* rock-salt ScSe (Fm-3m), (110) biaxial strain, ε = +0.75%: SevenNet-l3i5 (machine-learned potential) lowest optical phonon at the zone centre (negative if imaginary) 217.9 cm⁻¹
* Ni2AuCu3 (P4/mmm): rSCAN (remark: doubtful: it includes the strain energy of another functional's geometry) formation energy 0.1 eV per atom
* Sr2AgGa3 (P-6m2): MS2 density of states within about 0.2 eV of the Fermi level 0.694 states/eV per atom
* 3R-MoS2 (R3m), +1% uniaxial deformation along [0001]: r2SCAN+rVV10 volume 18 Å³ per atom [measured: unstrained MoS2 (R3m): volume 17.68 Å³/atom (diffraction)]
* Ga2Al3S8 (C2/m): r²SCAN density 3.265 g/cm³, mean distance to the nearest neighbour 2.310 Å, lattice constant a 11.84 Å, lattice constant b 7.135 Å, lattice constant c 6.140 Å, β of the conventional cell 110.8 °
* CaAlLaAg (P4mm): GGA-PBEsol lowest optical phonon at the zone centre (negative if imaginary) 81.58 cm⁻¹
* Mg3Au2Cu (Cmmm), at the lattice parameters of Mg3Ir2Cu: HSE calculated band gap 0.0 eV
* LaPdCu2 (R3m): HSE calculated band gap 0.0 eV
* PSeCl (P3m1): PET-OMat-S+D3(BJ) (machine-learned potential) elastic constant C44 8.84 GPa, Poisson's ratio (Hill average) 0.256
* NaIrSe2 (P-3m1): PET-OMat-S (machine-learned potential) bulk modulus 60 GPa
* YMnAl2 (Cmcm): PET-OMat-S (machine-learned potential) (remark: without LO-TO splitting) highest zone-center phonon frequency 346 cm⁻¹
* SrGeS2 (R-3m): GGA-PBEsol elastic Debye temperature 349.9 K